Calculations on grattarolaite (Fe3PO7) in R3m (-1.2% biaxial strain in the (0001) plane) with GGA-PBE (remark: not the ground state) yield a volume per atom of 12 Å^3/atom. When unstrained Fe3PO7 (R3m) is measured, the volume is 11.54 Å³/atom (diffraction).
With revPBE+D3, we obtain for lithium sodium chloride (LiNaCl₂) in R3̄m (at 9 GPa) a volume per atom of 16 Å^3/atom.